Simulation summary

## C15 Cr2Zr (Fd-3m)
AM05 results
V/N: 15 Å3/atom
observed: volume = 15.65 Å³/atom (diffraction)

## SrAsH (P21/m)
SevenNet-0+D3(BJ) (machine-learned potential) results
remark: doubtful: it relaxed to a cell whose proportions differ from the given one's by over 8%
V/N: 22 Å3/atom

## rhombohedral Zr2Ti2Ru (R-3m)
PBEsol results
V/N: 18 Å3/atom

## monoclinic Sn4PbGeSi2 (Cm), +3% biaxial strain in the (001) plane
r²SCAN+SOC results
V/N: 31 Å3/atom

## orthorhombic NbAuLi (Cmme)
r²SCAN+rVV10+SOC results
V/N: 17 Å3/atom

## Rb2TlI3 (Immm), -0.75% biaxial strain in the (001) plane
r2SCAN results
V/N: 48 Å3/atom

## orthorhombic Cs2K2H3Br (Pmmm)
vdW-DF3-opt2 results
V/N: 32 Å3/atom

## orthorhombic CsAuCdSe2 (Cmme), -0.75% biaxial strain in the (001) plane
PBEsol results
V/N: 30 Å3/atom